Compound & Space group & System & Functional & Remark & Highest zone-center phonon frequency [cm-1] & measured \\
\hline
Pt6PbAl & P4/mmm & - & PBEsol & without LO-TO splitting & 258 & - \\
AgIn2H7 & R-3m & - & SevenNet-0 (machine-learned potential) & without LO-TO splitting & 1096 & - \\
AuZnAs & P6_3mc & - & r2SCAN & without LO-TO splitting & 234 & - \\
Ag3AuS2 & R32 & - & r2SCAN & without LO-TO splitting & 343 & - \\
KLa2NbO6 & R3 & - & MACE-MPA-0 (machine-learned potential) & without LO-TO splitting & 640 & - \\
Ca4ZnSe5 & R-3m & - & MACE-MPA-0 (machine-learned potential) & without LO-TO splitting & 257 & - \\
MnCr4Al & F-43m & - & PET-OMat-S (machine-learned potential) & without LO-TO splitting & 392 & - \\
Pt5Mn & P4/mmm & - & PET-OMat-S (machine-learned potential) & not the ground state; without LO-TO splitting & 244 & - \\
Cu5Cd2Al & I4/mmm & - & MACE-MPA-0 (machine-learned potential) & without LO-TO splitting & 285 & - \\
Sc2S2Te & I4/mmm & - & SevenNet-l3i5 (machine-learned potential) & without LO-TO splitting & 344 & - \\
Y5ScPt3Pd3 & Imm2 & - & MACE-MPA-0 (machine-learned potential) & without LO-TO splitting & 177 & - \\
Fe5CoNi2 & I4/mmm & - & MACE-MPA-0 (machine-learned potential) & without LO-TO splitting & 246 & - \\
NbCo3Ge2 & P4/mmm & - & SevenNet-0 (machine-learned potential) & without LO-TO splitting & 212 & - \\
FeCoGa & I4mm & - & r2SCAN & doubtful; without LO-TO splitting & 288 & - \\
Mn2FeNi2CoAl2 & P-4m2 & - & PBEsol & without LO-TO splitting & 363 & - \\
CO2 & Pbcn & -2.25% (100) biaxial strain, out-of-plane dimension fixed & HSE06+D3 & without LO-TO splitting & 2468 & CO2 (alpha-CO2 (cubic), Pa-3): highest zone-centre phonon = 2344 cm⁻¹ (film, 65 K, infrared transmission spectroscopy) \\
Si2H2Cl4 & P2_1/c & - & r2SCAN+D3(BJ) & without LO-TO splitting & 2280 & - \\
HfSiO4 & F-43m & uniaxial [110] strain of -1.2% & PBEsol & without LO-TO splitting & 1066 & unstrained HfSiO4 (I41/amd): highest zone-centre phonon = 1018 cm⁻¹ (Raman spectroscopy) \\
Eu2SiN2O2 & P-3m1 & - & SevenNet-0 (machine-learned potential) & without LO-TO splitting & 1083 & - \\
CdCoAl4O8 & F-43m & - & PET-OMat-S (machine-learned potential) & without LO-TO splitting & 797 & - \\
KInO2 & R-3m & - & MACE-MPA-0 (machine-learned potential) & without LO-TO splitting & 477 & - \\
CsKS & Pnma & - & PET-OMat-S+D3(BJ) (machine-learned potential) & without LO-TO splitting & 187 & - \\
AgCu2VSe4 & P-42m & - & PBEsol & without LO-TO splitting & 338 & - \\
Au2CdSiSe4 & I-42m & - & PET-MAD-S 1.6 (machine-learned potential) & without LO-TO splitting & 380 & - \\
Ba3Mg2Cu2Sb4 & P-3m1 & - & SevenNet-l3i5+D3(BJ) (machine-learned potential) & without LO-TO splitting & 220 & - \\
VPt4Si5 & P3m1 & - & PET-OMat-S (machine-learned potential) & without LO-TO splitting & 322 & - \\
CoGaGe & P4/nmm & - & LDA & doubtful; without LO-TO splitting & 290 & - \\
Nb4Mo3Ru2 & P-3m1 & - & PET-OMat-S (machine-learned potential) & without LO-TO splitting & 226 & - \\
TaW2C & Cmmm & - & PET-OMat-S (machine-learned potential) & without LO-TO splitting & 771 & - \\
TiVCu & Cmmm & - & r2SCAN & without LO-TO splitting & 327 & - \\
Sr2Ti2Sb2OF2 & I4/mmm & +0.75% (001) biaxial strain & PET-OMat-S (machine-learned potential) & without LO-TO splitting & 444 & - \\
BaSbTe2F & P21/c & - & rVV10 & without LO-TO splitting & 262 & - \\